formula & space group & case & functional & remark & result & experimental value \\
\hline
orthorhombic YbSi & Cmcm & +3% biaxial strain in the (100) plane & r²SCAN & - & density of electronic states g(E) within roughly 0.2 eV on either side of the Fermi level 0.317 states/eV per atom; E_strain 15.58 meV per atom; average in-plane stress (tensile positive) 3.471 GPa & - \\
cubic AlFe₂Si & Fm3̄m & - & WC & - & density of electronic states g(E) within roughly 0.2 eV on either side of the Fermi level 0.777 states/eV per atom; ⟨v_F⟩ 3.209 10⁵ m/s & - \\
hexagonal zirconium nitride & P6₃/mmc & - & WC & - & density of electronic states g(E) within roughly 0.2 eV on either side of the Fermi level 0.301 states/eV per atom & - \\
CsCl-type ScRu & - & -1.5% uniaxial strain along [110] & PBEsol & - & density of electronic states g(E) within roughly 0.2 eV on either side of the Fermi level 0.894 states/eV per atom; ⟨v_F⟩ 5.295 10⁵ m/s; E_strain 1.744 meV per atom; tension-positive uniaxial stress -2.278 GPa & - \\
hexagonal NbReS₄ & P6̄m2 & - & LDA & - & density of electronic states g(E) within roughly 0.2 eV on either side of the Fermi level 0.754 states/eV per atom & - \\
trigonal PdIr & P3̄m1 & - & PBE & - & density of electronic states g(E) within roughly 0.2 eV on either side of the Fermi level 1.566 states/eV per atom & - \\
orthorhombic PdNiGe₂ & Pmn2₁ & +5.4% shear strain between [100] and [001] & PBEsol & - & density of electronic states g(E) within roughly 0.2 eV on either side of the Fermi level 0.322 states/eV per atom; E_strain 9.262 meV per atom; τ 3.733 GPa & - \\
B1 hafnium nitride & - & - & LDA & - & density of electronic states g(E) within roughly 0.2 eV on either side of the Fermi level 0.288 states/eV per atom; ⟨v_F⟩ 11.45 10⁵ m/s; Voigt–Reuss–Hill shear modulus 176.2 GPa; Hill Young's modulus E_H 443.6 GPa; elastic tensor component C11 684.7 GPa; elastic tensor component C12 116.9 GPa & shear modulus = 202 GPa (cubic), Young's modulus = 420 GPa (ceramic, 298 K, 5% porosity), C11 = 679 GPa (rock salt), C12 = 119 GPa (295 K, neutron scattering) \\
trigonal BaGeAs₂ & P3m1 & on the lattice of PbGeAs2 & PBE & - & density of electronic states g(E) within roughly 0.2 eV on either side of the Fermi level 0.820 states/eV per atom; ⟨v_F⟩ 2.543 10⁵ m/s & - \\
hexagonal RuPt & P6̄m2 & at 4 GPa & AM05 & - & density of electronic states g(E) within roughly 0.2 eV on either side of the Fermi level 1.326 states/eV per atom; ⟨v_F⟩ 3.736 10⁵ m/s & - \\
corundum-type titanium(III) oxide & - & +1% uniaxial strain along [11-20], other dimensions held & PBE & doubtful & density of electronic states g(E) within roughly 0.2 eV on either side of the Fermi level 0.413 states/eV per atom & - \\
tetragonal Sn₄ZnSe₅ & I4/mmm & - & LDA & - & density of electronic states g(E) within roughly 0.2 eV on either side of the Fermi level 0.100 states/eV per atom & - \\
tetragonal RuNi & P4/mmm & +3% uniaxial strain along [100] & LDA & - & density of electronic states g(E) within roughly 0.2 eV on either side of the Fermi level 1.326 states/eV per atom; ⟨v_F⟩ 3.890 10⁵ m/s; E_strain 8.066 meV per atom; tension-positive uniaxial stress 7.396 GPa & - \\
monoclinic Ti₄AlSiC₂ & Pm & at 15 GPa & PBEsol & - & density of electronic states g(E) within roughly 0.2 eV on either side of the Fermi level 0.397 states/eV per atom & - \\
AgCuPdSn & R3m & at 6 GPa & PBEsol+D3(BJ) & - & density of electronic states g(E) within roughly 0.2 eV on either side of the Fermi level 0.326 states/eV per atom & - \\
CdSiAsCl & P3m1 & on the lattice of CdSiSbCl & LDA & - & density of electronic states g(E) within roughly 0.2 eV on either side of the Fermi level 0.390 states/eV per atom & - \\
tetragonal RuCoNiSi₆ & I4mm & at 6 GPa & r²SCAN & - & density of electronic states g(E) within roughly 0.2 eV on either side of the Fermi level 0.304 states/eV per atom & - \\
cubic HfZrMo₄ & F4̄3m & - & LDA+SOC & - & density of electronic states g(E) within roughly 0.2 eV on either side of the Fermi level 0.563 states/eV per atom & - \\
hexagonal WZrRuN₃ & P6̄ & - & PBEsol & - & density of electronic states g(E) within roughly 0.2 eV on either side of the Fermi level 0.701 states/eV per atom & - \\
cubic CuZn & Pm3̄m & on the lattice of AuZn & PBE & - & density of electronic states g(E) within roughly 0.2 eV on either side of the Fermi level 0.288 states/eV per atom; ⟨v_F⟩ 13.10 10⁵ m/s & - \\
hexagonal MoSiC₂ & P6₃mc & -2% biaxial strain in the (0001) plane & LDA & - & density of electronic states g(E) within roughly 0.2 eV on either side of the Fermi level 0.415 states/eV per atom & - \\
HfCoNiSi2 & I-4m2 & - & vdW-DF-cx & - & density of electronic states g(E) within roughly 0.2 eV on either side of the Fermi level 0.749 states/eV per atom; maximum local spin moment 0.000 μ_B & - \\
monoclinic Ni₂PI & Cm & +3.6% biaxial strain in the (001) plane, other dimensions held & PBE+SOC & - & density of electronic states g(E) within roughly 0.2 eV on either side of the Fermi level 0.748 states/eV per atom & - \\
Ag & Fm-3m & - & optB86b-vdW & - & density of electronic states g(E) within roughly 0.2 eV on either side of the Fermi level 0.266 states/eV per atom; ⟨v_F⟩ 14.16 10⁵ m/s; Voigt–Reuss–Hill shear modulus 32.08 GPa; Hill Young's modulus E_H 87.53 GPa; elastic tensor component C11 130.0 GPa; elastic tensor component C12 96.19 GPa & shear modulus = 29 GPa (polycrystal, cast block, average over directions, torsion), Young's modulus = 75.8 GPa (298 K), C11 = 123 GPa, C12 = 93.67 GPa (fcc, single crystal, 300 K) \\